Simulation summary

Task: estimate the DFT-LDA result for Sn₂GeSi in C2.
Answer: E_f 0.07 eV atom⁻¹

Q: What does HSE06 hybrid DFT give for VGaFe₂ in P4/mmm?
A: The min. optical phonon freq. at Γ (imag. as negative) is 151.9 cm^-1.

Task: estimate the DFT (PBEsol) result for AlB2P3 in P3m1 (at 5 GPa) (remark: doubtful).
Answer: ρ(300 K) 98.3 uOhm cm

Task: estimate the r²SCAN+D3(BJ) result for antimony orthophosphate (SbPO₄) in Cmcm (remark: without LO-TO splitting).
Answer: maximum zone-center phonon frequency (no LO-TO splitting) 1065 cm^-1
When SbPO4 (monoclinic layered, P21/m) is measured, the highest zone-centre phonon is 1053 cm⁻¹ (powder, 300 K, Raman scattering).

Q: What does PBEsol+DMFT give for Hf₂TiCoV₄Ge₄ in Amm2 (under an applied pressure of 10 GPa)?
A: The largest persistent d-electron local moment in the paramagnet is 0.372 μB, the largest unscreened (instantaneous) d-shell local moment is 1.830 μB and the quasiparticle mass enhancement is 1.324.

Task: estimate the TASK result for yttrium nickel borocarbide (YNi₂B₂C) in I4/mmm.
Answer: average DOS within approximately ±0.2 eV of the Fermi level 0.463 states/eV per atom

Q: What does WC give for lanthanum trialuminide (LaAl₃) in Pmmn?
A: The average DOS within approximately ±0.2 eV of the Fermi level is 0.360 states/eV per atom.

Q: What does DFT-LDA give for Ca₄As₂ClBr in P2/m?
A: The calculated minimum direct band gap is 1.280 eV.

Q: What does DFT (PBEsol) give for chalcopyrite copper aluminum selenide?
A: The calculated VBM–CBM gap is 0.93 eV.
Experiment gives CuAlSe2 (I-42d) a band gap of 2.67 eV (direct).

Q: What does GFN1-xTB (tight binding) give for zirconium trisulphide (ZrS₃) in P2₁/m (remark: doubtful: it relaxed to a cell whose proportions differ from the given one's by over 8%)?
A: The atomic volume is 18.9 A^3/atom.

Q: What does HSE06 hybrid DFT give for AgCuTlInTe₄ in I4̄?
A: The calculated minimum direct band gap is 0.221 eV.

Task: estimate the HSE06 hybrid DFT result for Pt₂SSe in P4̄m2 (uniaxially strained by -3% along [110]).
Answer: unit cell dimension a 3.579 Å, c-axis length 6.234 Å, density 10.44 g/cc, average nearest-neighbor distance ⟨d_NN⟩ 2.354 Å, smallest first-neighbour distance of sulfur 2.334 Å and longest S–neighbour distance in the first coordination sphere 2.334 Å

Task: estimate the SCAN result for lithium strontium orthosilicate (Li₂SrSiO₄) in I4̄2m.
Answer: calculated VBM–CBM gap 5.94 eV

Task: estimate the B1WC result for cadmium orthosilicate (Cd₂SiO₄) in I4̄2d (keeping the Zn₂SiO₄ lattice).
Answer: calculated VBM–CBM gap 3.20 eV

Q: What does r2SCAN meta-GGA give for BaCa₂Mg in P4/mmm?
A: The ρλ figure of merit for basal-plane transport is 17.99 10⁻¹⁶ Ω m² and the bulk resistivity × MFP, c direction is 17.12 10⁻¹⁶ Ω m².

Task: estimate the r²SCAN+D4 result for NaCuC₂ in P4/mmm (uniaxially strained by +1% along [100]).
Answer: calculated VBM–CBM gap 1.02 eV

Q: What does SCAN give for Hf6TeSe3 in Amm2 (on the lattice of Ti6TeSe3)?
A: The average DOS within approximately ±0.2 eV of the Fermi level is 0.372 states/eV per atom.

Q: What does BEEF-vdW give for CsAlSe₃ in Cc?
A: The atomic volume is 36.1 A^3/atom.

Task: estimate the optB88-vdW+U+SOC result for manganous oxide (MnO) in Cmc2₁.
Answer: magnetic moment 0.00 μB per atom

Q: What does DFT (PBEsol) give for Au₃Ge in Pm3̄m (remark: doubtful)?
A: The average Fermi velocity is 9.260 10⁵ m/s.

Task: estimate the HSEsol result for TiAu₅ in Cmmm.
Answer: average DOS within approximately ±0.2 eV of the Fermi level 0.337 states/eV per atom, spin polarization near E_F 7.08 % and maximum spin magnetic moment on a single atom 0.918 μB

Q: What does TM give for CsZn₂GaSe₄ in I222?
A: The E_f is -0.64 eV atom⁻¹.

Q: What does r2SCAN meta-GGA give for rock-salt TaC in Fm-3m (remark: doubtful)?
A: The e-ph coupling constant is 0.983 and the electron mean free path at 300 K is 3.600 nm.
In experiments on it, the electron–phonon coupling constant is 0.62.

Q: What does DFT-LDA give for Ge₅C in P3m1?
A: The average DOS within approximately ±0.2 eV of the Fermi level is 0.068 states/eV per atom.